First-principles data

crystal; space group; system; method; remark; result; experimental value
Co3GaNbTa; P-6m2, #187; -; LDA; doubtful: it includes the strain energy of another functional's geometry; formation energy -0.3 eV/atom; -
MoSi8W3; Cmmm, #65; -; r2SCAN; -; calculated band gap 0.0 eV; -
Hf3S8Ti; -; two-dimensional (2D) nanosheet, in-plane strain: -2%, biaxial; PBEsol; -; ionization energy 5.9 eV; -
fluorite CdF2; Fm-3m; at 4 GPa; rSCAN; -; mean electron effective mass 0.39 m_e; CdF2 (Fm-3m) at ambient pressure: electron mass 0.4 m_e
GeN8Si5; I-4, #82; biaxially strained by +2% in the (001) plane; HSE06@PBE; -; calculated band gap 5.0 eV; -
C2Hf2TaV; Cm, #8; -; PBE; -; density of states within about 0.2 eV of the Fermi level 0.653 states/eV per atom; -
AsGdMg3P2; P63/mmc, #194; -; PBE+U; -; formation energy -0.8 eV/atom; -
CdZn; P-6m2, #187; -; PBEsol; -; "lattice constant a 2.919 Å; lattice constant c 4.791 Å; density 8.350 g/cm³; mean distance to the nearest neighbour 2.919 Å"; -
FMnO; Pnma, #62; biaxially strained by -0.5% in the (100) plane; rev-vdW-DF2; -; "longest distance from Mn to its first shell of neighbours 2.095 Å; strain normal to the (100) plane 0.488 %"; -
hexagonal CdTe; P63mc, #186; -; PET-MAD-S 1.6 (machine-learned potential); -; volume 35 Å³/atom; CdTe (F-43m): volume 34.01 Å³/atom (diffraction)
Fe6NiPt; P4/mmm, #123; biaxially strained by -1.5% in the (110) plane; PBEsol; -; net magnetic moment 2.1 μB/atom; -
MgNiZn8O10; Cm; -; PBE+U; -; formation energy -1.8 eV/atom; -